Simulation summary

formula	space group	case	method	remark	result	expt.
tetragonal Ba3HfPb2O9	#123	-	DFT-PBEsol	doubtful: it includes the strain energy of another functional's geometry	formation enthalpy -2.37 eV atom⁻¹	-
trigonal Sc2AlN3	#164	+2.4% uniaxial deformation along [0001], cell otherwise fixed	SevenNet-0 (machine-learned potential)	-	E_strained − E_unstrained 7.902 meV atom⁻¹; uniaxial stress (+ tensile, − compressive) 9.956 GPa	-
WMoN2	P-3m1	-	DFT (LDA)	doubtful: the cells may differ in a second way, such as a distortion that only some of them made, so their differences needn't come from the stated change	V/N 9.8 Å³/atom	-
LaLuAl2O6	I-42m	at 12 GPa	PET-OMat-S (machine-learned potential)	-	V/N 10.0 Å³/atom	-
cubic In3La	#221	-	PBE+D3(BJ)	doubtful: it includes the strain energy of another functional's geometry	formation enthalpy -0.51 eV atom⁻¹	formation enthalpy -49.94 kcal/mol (AuCu3 type, 298 K, DTA)
trigonal ordered CdSe0.5Te0.5	#156	(0001) biaxial strain, ε = -1.5%	DFT-PBE	-	E_strained − E_unstrained 3.410 meV atom⁻¹; average in-plane normal stress (+ tensile, − compressive) -1.105 GPa	-
rhombohedral hexaboron monoxide (B6O)	#166	uniaxial strain ε = -3% along [0001]	SCAN	-	harmonic average of the effective mass of holes over crystal directions 0.486 m_e; E_strained − E_unstrained 10.58 meV atom⁻¹; uniaxial stress (+ tensile, − compressive) -15.30 GPa	-
rhombohedral tetraaluminium tricarbide	-	(0001) biaxial strain, ε = +1.5%	DFT-PBEsol	doubtful	conduction-band effective mass 0.34 m_e	-
trigonal CoPtCu	#156	-	EAM (force field)	-	V/N 12.4 Å³/atom	-
triclinic Hf2TiNbO8	#1	-	DFT-PBEsol	doubtful	electronic density of states near the Fermi level (within about 0.4 eV) 0.266 states/eV per atom; degree of spin polarisation around EF 60.23 %	-
tetragonal tantalum dioxide bromide (TaO2Br)	#123	-	HSE06@PBE	-	computed min. direct gap 3.550 eV	-
B11 TiAg	#129	-	DFT (r2SCAN)	-	V/N 17.1 Å³/atom	TiAg (P4/mmm): volume 17.17 Å³/atom (diffraction)
tetragonal PbSn2O3	#129	uniaxial strain ε = +0.75% along [001]	DFT (LDA)	-	E_strained − E_unstrained 0.096 meV atom⁻¹; uniaxial stress (+ tensile, − compressive) 0.232 GPa	-
hexagonal KBa6Sc	#187	-	SCAN	-	electronic density of states near the Fermi level (within about 0.2 eV) 1.843 states/eV per atom	-
trigonal CoNi2Si6	#164	under +2.25% shear between [1-100] and [0001]	DFT (r2SCAN)	-	electronic density of states near the Fermi level (within about 0.2 eV) 0.167 states/eV per atom	-
hexagonal ordered WSe0.5Te1.5	#187	ordered P3m1 structure with 0% unlike-atom pairs	MACE-MPA-0 (machine-learned potential)	doubtful: it includes the strain energy of another functional's geometry	formation enthalpy -0.20 eV atom⁻¹	-